Calculated properties

Formula, Space group, Functional, Result, experimental value
Lu2Co2Al, Immm, r²SCAN, absolute value of the nuclear quadrupole coupling constant of cobalt 19.5 MHz; highest Co NQR frequency 4.15 MHz; EFG tensor eigenvalue Vzz for Al 3.10 ×10²¹ V/m²; aluminum electric field gradient (EFG) asymmetry parameter 0.78; absolute value of the nuclear quadrupole coupling constant of aluminum 11.0 MHz; highest Al NQR frequency 3.01 MHz, -
ZnC2H6, P21/c, r²SCAN, electronic band gap at the r2SCAN level without SOC 4.69 eV, -
Zn5Rh6Zr, Cmmm, r²SCAN, single-crystal elastic constant C11 307 GPa; single-crystal elastic constant C12 111 GPa; single-crystal elastic constant C13 156 GPa; single-crystal elastic constant C22 313 GPa; single-crystal elastic constant C23 155 GPa; single-crystal elastic constant C33 269 GPa, -
Fr2NaEuCl6, Fm-3m, r²SCAN+rVV10, absolute local spin moment on Eu including SOC 6.08 Bohr magnetons; total spin magnetic moment with spin-orbit coupling 5.98 μB per formula unit, -
Sr(OH)Cl·2H2O, P4/nmm, r²SCAN+rVV10, me* in the ab plane 0.46 m0; electron effective mass along the c axis 0.51 m0, -
In14Pt11Ce6, C2/m, r²SCAN, electronic density of states N(EF) with SO coupling 0.62 per eV per atom, -
Rb2ZnAsH, P21/m, r²SCAN+rVV10, average volume per atom 27.7 Å3/atom, -
AuBaSb2, Cmcm, r²SCAN+rVV10, ε2^inter(3 eV) 13; ε2^inter(5 eV) 6.6, -
GaPt3Ti, C2/c, r²SCAN, bandgap calculated with spin–orbit coupling (SOC) 0.00 eV, -
germanium(IV) sulfate, R3, r²SCAN, shortest S–O bond length 1.41 Å; shortest Ge–O bond length 1.85 Å, -
Ga2Zn8Ir, C2/m, r²SCAN, maximum ρλ over the transport axes 21.6 ×10⁻¹⁶ Ω m², -
FeCs4SbCl12, P4/mmm, r²SCAN+U+rVV10, basal-plane hole effective mass 1.9 m0, -
UAuTlS3, Cmcm, r²SCAN+rVV10 shifted to the HSE06 gap, static refractive index n(0) 2.86; optical dielectric constant 8.15; refractive index at a wavelength of 589 nm 3.13; double refraction at long wavelengths 0.135; birefringence Δn at 589 nm 0.262; direct absorption onset at α = 1 μm⁻¹ 1.71 eV, -
GaAu8Mg2, Immm, r²SCAN, EFG tensor eigenvalue Vzz for Mg -1.17 ×10²¹ V/m²; magnesium electric field gradient (EFG) asymmetry parameter 0.14; absolute value of the nuclear quadrupole coupling constant of magnesium 5.61 MHz; highest Mg NQR frequency 1.68 MHz; EFG tensor eigenvalue Vzz for Ga 9.57 ×10²¹ V/m²; gallium electric field gradient (EFG) asymmetry parameter 0.14, -
Rh6WTi, P4/mmm, r²SCAN, volume-specific absorption cross-section σ_abs/V of a small sphere in H₂O (400–700 nm) 5.5 μm²/μm³; volume-specific absorption cross-section σ_abs/V of a small sphere in H₂O (700–1350 nm) 2.3 μm²/μm³, -
Sc6GaSb2, P-62m, r²SCAN, maximum ρλ over the transport axes 61.7 ×10⁻¹⁶ Ω m²; degree of spin polarization of the current -18 %, -
LaAs2P, Pm, r²SCAN, real part of the relative permittivity at 633 nm 15; ε″(633 nm) 11, -
Cs2AtBr7, I4/mmm, r²SCAN+rVV10 shifted to the HSE06 gap, static refractive index n(0) 2.44; optical dielectric constant 5.97; refractive index at a wavelength of 589 nm 3.62; double refraction at long wavelengths 0.365; birefringence Δn at 589 nm 2.008; direct absorption onset at α = 1 μm⁻¹ 2.25 eV, -
RuNa3O5, P3121, r²SCAN, theoretical direct gap Eg^dir 0.73 eV, -
MnSnI4, C2/m, r²SCAN+U+rVV10, "effective hole mass along a direction tilted 13° from the normal to the a–b plane 0.38 m0; m*h,b 1.0 m0; hole mass 13° off the a-axis 1.1 m0", -
AlAuPd4, Cmmm, r²SCAN, electron occupation of the 4d subshell per palladium atom 9.4; barycentre of the filled part of the Pd 4d band referenced to the Fermi energy -2.59 eV; electron occupation of the 5d subshell per gold atom 9.6; barycentre of the filled part of the Au 5d band referenced to the Fermi energy -4.73 eV; electron occupation of the 3p subshell per aluminum atom 2.0; barycentre of the filled part of the Al 3p band referenced to the Fermi energy -4.25 eV, -
Ga3IrRh2, P4/mmm, r²SCAN, shortest Rh–Ga bond length 2.60 Å; shortest Ir–Ga bond length 2.62 Å, -
La3Ge5, P-62c, r²SCAN, maximum ρλ over the transport axes 123 ×10⁻¹⁶ Ω m², -
KNa2FeO3, Pnma, r²SCAN+U, average volume per atom 14.7 Å3/atom, volume 14.69 Å³/atom (diffraction)
YZr2, Cmcm, r²SCAN, ε2^inter(3 eV) 15; ε2^inter(5 eV) 5.4, -
RuAs3O9, P-1, r²SCAN, average volume per atom 15.8 Å3/atom, -
Cu14AuAs, Amm2, r²SCAN, Cu–Cu nearest-neighbor distance 2.49 Å; shortest Cu–As bond length 2.57 Å; shortest Cu–Au bond length 2.57 Å, -
BeLiRbF4, P63, r²SCAN, me* in the ab plane 0.60 m0; electron effective mass along the c axis 0.66 m0, -
Rb2CuCl4·2H2O, P42/mnm, HSE06, theoretical direct gap Eg^dir 3.81 eV, -
PdNbTa, I4mm, r²SCAN, maximum ρλ over the transport axes 11.5 ×10⁻¹⁶ Ω m², -
monazite-type neodymium(III) arsenate, -, r²SCAN, electron occupation of the 5d subshell per neodymium atom 1.1; DOS-weighted average of E − E_VBM over occupied Nd 5d states -2.62 eV; electron occupation of the 4s subshell per arsenic atom 0.6; DOS-weighted average of E − E_VBM over occupied As 4s states -7.73 eV; electron occupation of the 4p subshell per arsenic atom 1.2; DOS-weighted average of E − E_VBM over occupied As 4p states -4.28 eV, -
NaLiPo, Pnma, r²SCAN+rVV10 shifted to the HSE06 gap, static refractive index n(0) 2.46; optical dielectric constant 6.04; refractive index at a wavelength of 589 nm 2.82; double refraction at long wavelengths 0.016; birefringence Δn at 589 nm 0.014; direct absorption onset at α = 1 μm⁻¹ 2.07 eV, -